Calculated properties

DFT (r2SCAN) predicts that palladseite (Pd17Se15) (remark: without LO-TO splitting) has a highest phonon wavenumber at q = 0 (without LO–TO splitting) of 254 1/cm.
DFT (r2SCAN) predicts that YPt2B2C [I4/mmm] (remark: without LO-TO splitting) has a highest phonon wavenumber at q = 0 (without LO–TO splitting) of 1362 1/cm.
r²SCAN+U gives Na2Fe(SO4)F3 [P21/m] (remark: without LO-TO splitting) a highest phonon wavenumber at q = 0 (without LO–TO splitting) of 1225 1/cm.
r²SCAN+rVV10 predicts that Na2TcBr6 [P21/c] (remark: without LO-TO splitting) has a highest phonon wavenumber at q = 0 (without LO–TO splitting) of 246 1/cm.
r²SCAN+rVV10 predicts that Bi2OS2 [Ibam] (remark: has imaginary modes; without LO-TO splitting) has a highest phonon wavenumber at q = 0 (without LO–TO splitting) of 451 1/cm.
DFT (r2SCAN) gives Tb2S3 [Pnma] (remark: without LO-TO splitting) a highest phonon wavenumber at q = 0 (without LO–TO splitting) of 347 1/cm.
r²SCAN+rVV10 gives CaPo [Fm-3m] (remark: without LO-TO splitting) a highest phonon wavenumber at q = 0 (without LO–TO splitting) of 149 1/cm.
r²SCAN+U gives Tl2Fe(SO4)2·6H2O [P21/c] (remark: without LO-TO splitting) a highest phonon wavenumber at q = 0 (without LO–TO splitting) of 3508 1/cm.
r²SCAN+U predicts that BaCr2(P2O7)2 [P-1] (remark: without LO-TO splitting) has a highest phonon wavenumber at q = 0 (without LO–TO splitting) of 1233 1/cm.
DFT (r2SCAN) predicts that the Sr-Pd-In compound Sr2Pd2In [C2/c] (remark: without LO-TO splitting) has a highest phonon wavenumber at q = 0 (without LO–TO splitting) of 163 1/cm.
DFT (r2SCAN) predicts that hexagonal BaTiO3 (remark: has imaginary modes; without LO-TO splitting) has a highest phonon wavenumber at q = 0 (without LO–TO splitting) of 776 1/cm. When BaTiO3 (P4mm) is measured, the highest zone-centre phonon is 519 cm⁻¹ (polycrystal, Raman).
r²SCAN+rVV10 gives the magnesium tin selenide MgSn3Se4 [R-3m] (remark: without LO-TO splitting) a highest phonon wavenumber at q = 0 (without LO–TO splitting) of 234 1/cm.
DFT (r2SCAN) gives perovskite NdScO3 (remark: without LO-TO splitting) a highest phonon wavenumber at q = 0 (without LO–TO splitting) of 669 1/cm. Experimentally, it has a highest zone-centre phonon of 667 cm⁻¹ (295 K, polarized Raman).
DFT (r2SCAN) gives the rubidium palladium fluoride Rb2PdF6 [Fm-3m] (remark: without LO-TO splitting) a highest phonon wavenumber at q = 0 (without LO–TO splitting) of 596 1/cm.
DFT (r2SCAN) predicts that La3Al5O12 garnet (remark: without LO-TO splitting) has a highest phonon wavenumber at q = 0 (without LO–TO splitting) of 804 1/cm.
DFT (r2SCAN) gives Ba2Mn2OSe2F2 [I4/mmm] (remark: without LO-TO splitting) a highest phonon wavenumber at q = 0 (without LO–TO splitting) of 358 1/cm.
r²SCAN+rVV10 predicts that the Ba-Ag-Bi compound BaAgBi [P63/mmc] (remark: without LO-TO splitting) has a highest phonon wavenumber at q = 0 (without LO–TO splitting) of 128 1/cm.
r²SCAN+U predicts that the strontium tungsten molybdenum oxide Sr2WMoO6 [P21/c] (remark: without LO-TO splitting) has a highest phonon wavenumber at q = 0 (without LO–TO splitting) of 813 1/cm.
DFT (r2SCAN) predicts that Ba3Tm4O9 [R32] (remark: without LO-TO splitting) has a highest phonon wavenumber at q = 0 (without LO–TO splitting) of 692 1/cm.
DFT (r2SCAN) predicts that the rubidium scandium chromium oxide RbScCr2O8 [P-3m1] (remark: has imaginary modes; without LO-TO splitting) has a highest phonon wavenumber at q = 0 (without LO–TO splitting) of 1039 1/cm.
DFT (r2SCAN) predicts that the silver magnesium chromium selenide AgMgCr4Se8 [F-43m] (remark: without LO-TO splitting) has a highest phonon wavenumber at q = 0 (without LO–TO splitting) of 287 1/cm.
r²SCAN+rVV10 gives BaCa2Te3 [P-3m1] (remark: without LO-TO splitting) a highest phonon wavenumber at q = 0 (without LO–TO splitting) of 214 1/cm.
r²SCAN+U predicts that the barium manganese oxide Ba2MnO3 [C2/c] (remark: without LO-TO splitting) has a highest phonon wavenumber at q = 0 (without LO–TO splitting) of 591 1/cm.
r²SCAN+rVV10 gives BaAg2SiSe3S [P1] (remark: without LO-TO splitting) a highest phonon wavenumber at q = 0 (without LO–TO splitting) of 496 1/cm.